DFT results

## In3Ga3PSb5 [Pmm2], -1.2% biaxial strain in the (001) plane
HSE06 results
DOS within ~0.4 eV of E$_{F}$: 0.314 states/eV per atom

## Pb$_{2}$NiBa [#63], uniaxial [100] strain of +0.5%
HSE03 results
calculated bandgap energy: 0.00 eV

## Fe6O [P-31m]
SCAN results
net magnetization: 2.48 μB per atom

## C$_{4}$S$_{6}$ [#14]
rVV10 results
unit cell dimension a: 5.749 angstrom
cell parameter along the b axis: 6.695 angstrom
unit-cell edge length c: 10.43 angstrom
crystal density: 2.091 g cm⁻³
mean nearest-neighbour distance: 1.637 angstrom
lattice parameter β (conventional cell): 108.0 deg
observed: a = 5.805 Å (293 K, X-ray diffraction, on the paper's own axes)

## AmCl$_{2}$ [#14]
BLYP+U results
net magnetization: 2.33 μB per atom

## chalcopyrite magnesium germanium diphosphide, +3% equibiaxial strain in (001), other strain components zero
HSE06 results
calculated bandgap energy: 2.11 eV
observed: unstrained MgGeP2 (sphalerite, F-43m): band gap 2.0 eV

## PbSnSi$_{6}$C$_{4}$Ge$_{4}$ [#38]
optB86b-vdW results
calculated bandgap energy: 0.00 eV

## CaAuF5 [P-1]
PBEsol results
modulus of rigidity (Hill average): 11.17 GPa
Hill Young's modulus E$_{H}$: 27.63 GPa
longitudinal sound speed in the polycrystalline material: 2.683 km s⁻¹
transverse wave speed c$_{T}$ in a polycrystalline solid: 1.575 km s⁻¹
Debye temperature Θ$_{D}$ from the average sound velocity: 200.2 K

## MoWNbTa [#129]
PBEsol+DMFT results
calculated bandgap energy: 0.00 eV

## rhombohedral potassium niobium oxide, (11$\bar{2}$0)-plane biaxial strain: -1.5%
DD-RSH-CAM results
calculated E$_{g}$ (direct): 5.704 eV

## Y$_{4}$SrSe$_{5}$ [#166]
PET-OMAD-S (machine-learned potential) results
bulk modulus B$_{0}$: 73 GPa

## bismuth tetroxide [#15], (100)-plane biaxial strain: +1.5%
PBEsol results
directionally averaged hole effective mass (harmonic mean): 1.807 m₀
strain energy per atom: 2.946 meV atom⁻¹
half-trace of the in-plane stress tensor (compression negative): 2.511 GPa